{"formula": "LiCa2AgBr6", "sg": "R3", "xc": "GGA-PBEsol", "softest optical mode frequency at q = 0 (negative if unstable) [1/cm]": 44.68}
{"formula": "LaCo2NiCu2", "sg": "Cccm", "xc": "PET-OMat-S (machine-learned potential)", "vt (polycrystal) [km s⁻¹]": 2.412, "Debye temperature from elastic wave velocities [K]": 327.2}
{"formula": "In4N3P", "sg": "I-42m", "xc": "r²SCAN", "enthalpy of formation [eV/atom]": -0.1}
{"formula": "Na2MoBr6", "sg": "R-3", "xc": "rVV10", "density of states within about 0.2 eV of the Fermi energy [states/eV per atom]": 0.604, "spin polarization near EF [%]": 100, "largest on-site spin moment [Bohr magnetons]": 1.661}
{"formula": "VNO5", "sg": "P4/nmm", "xc": "r²SCAN+D3(BJ)", "remark": "without LO-TO splitting", "ω_max(Γ) [1/cm]": 1062}
{"formula": "LaLu3N2Se2F2", "sg": "Cm", "case": "+1% biaxial strain in the (010) plane", "xc": "r²SCAN", "static k value": 15}
{"formula": "BaHfP2", "sg": "C2/m", "xc": "optPBE-vdW", "cell volume per atom [Å3/atom]": 25}
{"formula": "Ga4Se5S", "sg": "Cm", "xc": "vdW-DF3-opt1", "computed energy band gap [eV]": 0.5}
{"formula": "TiMo3CN3", "sg": "P3m1", "xc": "SevenNet-l3i5 (machine-learned potential)", "bulk modulus [GPa]": 302}
{"formula": "BeAg2TiSe4", "sg": "I-42m", "xc": "r²SCAN+D3(BJ)", "remark": "doubtful", "average high-frequency dielectric constant": 8.502, "static refractive index n(0) averaged over directions": 2.916}
{"formula": "Ba2MgS2I2", "sg": "I4/mmm", "xc": "GGA-PBEsol", "cell volume per atom [Å3/atom]": 31}
{"formula": "Ge6S2Te3Se", "sg": "Cm", "xc": "GGA-PBEsol", "VRH shear modulus G [GPa]": 30.00, "E_Hill [GPa]": 73.28, "Voigt-Reuss-Hill Poisson ratio ν_VRH": 0.221, "vL (polycrystal) [km s⁻¹]": 3.834, "vt (polycrystal) [km s⁻¹]": 2.294}
{"formula": "CsBeBrCl2", "sg": "Cc", "xc": "r²SCAN", "cell volume per atom [Å3/atom]": 31}
{"formula": "Ti4CN3", "sg": "Amm2", "xc": "r²SCAN", "magnetization M [Bohr magnetons per atom]": 0.2}
{"formula": "Zn2PSe4", "sg": "I-42m", "xc": "GGA-PBEsol", "softest optical mode frequency at q = 0 (negative if unstable) [1/cm]": -94.64}
{"formula": "r-boron nitride", "sg": "R3m", "case": "uniaxial [11-20] strain of -1%", "xc": "r²SCAN+rVV10", "cell volume per atom [Å3/atom]": 9, "measured": "unstrained BN (F-43m): volume = 5.91 Å³/atom (diffraction)"}